{"compound": "ordered PbSe0.5Te0.5 (110) surface", "space_group": "P2/m", "system": "film thickness 11.5 Å", "method": "PBEsol", "computed band gap Eg [eV]": 0.53, "experiment": "bulk PbSe0.5Te0.5 (alloy, Fm-3m): band gap 0.3 eV (300 K, optical gap)"}
{"compound": "TaWMo2P4 (11-20) surface", "space_group": "P3m1", "system": "film thickness 4.8 Å", "method": "vdW-DF3-opt1", "electronic density of states near the Fermi level (within about 0.2 eV) [states/eV per atom]": 0.505}
{"compound": "In7AlP8", "space_group": "Fmm2", "system": "neutral Li interstitial, 32-atom cell", "method": "HSE06", "computed largest energy gap near the Fermi level [eV]": 1.620, "computed HOMO-LUMO gap [eV]": 0.000}
{"compound": "cubic BAs (110) surface", "system": "film thickness 6.8 Å", "method": "r2SCAN", "electron affinity (EA) [eV]": 4.75}